PBE+D3(BJ) run on WNbTe4 (P21/m) finished: average volume per atom = 24.7 Å³ per atom
PBE run on PrNi2Sb2 (I4/mmm) (remark: not the ground state) finished: average volume per atom = 20.6 Å³ per atom
PET-MAD-S 1.6 (machine-learned potential) run on MoSi2-type Hf₂Cu (I4/mmm), -1.2% axial strain in the [001] direction finished: average volume per atom = 18.4 Å³ per atom [expt.: unstrained Hf2Cu (I4/mmm): volume 18.64 Å³/atom (diffraction)]
SCAN run on TaRuCo2 (P4/mmm) finished: average volume per atom = 12.5 Å³ per atom